crystal	space group	system	functional	remark	result	experiment
MgYAl4	P-3m1	-	r2SCAN	-	atomic volume 19.2 Å³/atom	-
ReV2	P-3m1, #164	-	SCAN	doubtful: it includes the strain energy of another functional's geometry	enthalpy of formation -0.41 eV per atom	-
Zn4SeSPo2	I-4	+3% uniaxial strain along [110]	GAM	-	strain energy 3.630 meV/atom; uniaxial stress (tension positive) 1.418 GPa	-
AlZr4InC2	P-6m2	-	r2SCAN+rVV10	-	DOS within ~0.2 eV of E_F 0.288 states/eV per atom	-
Mg2PbSnS4	Pmm2	-	r2SCAN+rVV10	-	enthalpy of formation -1.11 eV per atom	-
MoZn3	P4/mmm, #123	in the TaZn3 lattice	vdW-DF3-opt2	-	DOS within ~0.2 eV of E_F 0.790 states/eV per atom; avg. Fermi velocity v_F 3.569 10⁵ m/s	-
B2NP	P-4m2, #115	at 4 GPa	PET-OMAD-S (machine-learned potential)	-	lowest optical phonon frequency at Γ (imaginary shown as negative) 395.0 1/cm; directionally averaged lattice thermal conductivity κ_L at room temperature 122.6 W/m-K; basal-plane (⊥ c) lattice thermal conductivity at room temperature 121.9 W/m-K; c-axis κ_lat at room temperature 123.9 W/m-K; average κ_L at room temperature (isotopically pure) 129.6 W/m-K	-
CoNiSi2	P4mm, #99	in the PtNiSi2 lattice	PBEsol	-	intraband plasma energy for polarisation parallel to the c axis 4.102 eV; bulk resistivity × MFP, directional mean 13.83 10⁻¹⁶ Ω m²; basal-plane resistivity scaling figure of merit (ρ_0λ) 14.15 10⁻¹⁶ Ω m²; ρλ along the c-axis 13.23 10⁻¹⁶ Ω m²	-
InAl3As4	P-43m	+1.6% uniaxial strain along [001], other dimensions held	HSE06	-	theoretical lowest direct bandgap 2.088 eV	-
cubic cesium silver bismuth chloride	-	biaxially strained by -2.4% in the (001) plane	PBEsol	without LO-TO splitting	top zone-centre optical mode 294 1/cm	unstrained Cs2AgBiCl6 (Fm-3m): highest zone-centre phonon = 280 cm⁻¹ (single crystal, Raman spectroscopy at 532 nm)
Ba2Co3Cu2Ir	Pm, #6	-	r2SCAN	-	mass density 7.615 g cm⁻³; avg. NN distance r_NN 2.561 angstrom; cell parameter a 6.082 angstrom; unit cell dimension b 4.178 angstrom; unit cell dimension c 7.211 angstrom; β angle of the conventional unit cell 113.5 °	-
ScCoPdIn	F-43m	-	r2SCAN	-	magnetic moment per atom 0.30 μB per atom	-
Au2Al2STeSe2	C2	-	HSE06	-	theoretical VBM–CBM gap 2.03 eV	-
CaIrGe2	R-3m	-	optB86b-vdW+U	-	DOS within ~0.2 eV of E_F 0.589 states/eV per atom; avg. Fermi velocity v_F 4.131 10⁵ m/s	-
LaN2OTa	Pmc2_1, #26	-	MACE-MPA-0 (machine-learned potential)	-	atomic volume 13.6 Å³/atom	-
Cl4NaOV	C2, #5	in the NaTaOCl4 lattice	DD-r2SCANH+SOC	-	theoretical lowest direct bandgap 3.392 eV	-
Hg2S4SeZn3	R3m, #160	-	PET-OMat-S (machine-learned potential)	without LO-TO splitting	top zone-centre optical mode 313 1/cm	-
WHfTiO6	P1	-	PET-OMat-S (machine-learned potential)	-	polycrystalline transverse sound velocity 1.715 km/s; elastic Debye temperature θ_D 208.4 K	-
AgIr2Cu	P4/mmm	-	r2SCAN	-	mass density 16.04 g cm⁻³; avg. NN distance r_NN 2.640 angstrom; cell parameter a 2.659 angstrom; unit cell dimension c 8.138 angstrom; mean distance between the silver site and the 12 closest atoms 2.828 angstrom	-
silver nitrate	R-3c, #167	[0001]–[11-20] shear strain: +3%	r2SCANh	-	theoretical VBM–CBM gap 2.96 eV	-
C2Co3Cr2FeGa2	Fmmm, #69	-	SevenNet-0 (machine-learned potential)	-	polycrystalline transverse sound velocity 2.874 km/s; elastic Debye temperature θ_D 434.3 K	-
ordered Sn0.375Ge0.625	Cm, #8	biaxially strained by +1% in the (001) plane	PBEsol	-	DOS within ~0.2 eV of E_F 0.077 states/eV per atom; strain energy 1.742 meV/atom; direction-averaged in-plane stress σ_ip (positive for tension) 1.008 GPa	-
AlAuTa	I4mm, #107	-	WC	-	atomic volume 16.4 Å³/atom	-
Pt7Sb	Fm-3m	-	r2SCAN	-	enthalpy of formation -0.10 eV per atom	-
silica	C2, #5	+1.5% axial strain in the [100] direction	HSE06	-	theoretical lowest direct bandgap 7.498 eV	unstrained SiO2 (P42/mnm): optical gap = 8.75 eV (single crystal, 290 K, optical absorption threshold)
gallium niobate	C2/m, #12	biaxially strained by +3% in the (010) plane	r2SCAN+rVV10	-	strain energy 19.94 meV/atom; direction-averaged in-plane stress σ_ip (positive for tension) 7.978 GPa	-
Al4As3GaN2	I-4m2, #119	in the GaAl4N2P3 lattice	LDA	-	theoretical VBM–CBM gap 0.00 eV	-
A15 Cr3Ge	-	biaxially strained by -3% in the (111) plane	r2SCAN	-	cell parameter a 4.493 angstrom; mass density 8.387 g cm⁻³; avg. NN distance r_NN 2.305 angstrom; minimum first-shell coordination distance d_min of Cr 2.247 angstrom; longest Cr bond length in the first coordination shell 2.840 angstrom; ε_zz (z normal to the (111) plane) 2.368 %	unstrained Cr3Ge (cubic, Pm-3n): a = 4.61 Å, density = 7.28 g/cm³
As3BiSiSnZn2	P1, #1	-	PBEsol	-	bulk modulus B_0 59 GPa	-
CaAl2Bi2	R-3m	-	HLE17	-	theoretical VBM–CBM gap 0.00 eV	-
VAl	P21/m	-	LAK	-	theoretical VBM–CBM gap 0.00 eV	-
Al2AuCuTe4	I-42m, #121	-	HSE06	-	theoretical VBM–CBM gap 1.27 eV	-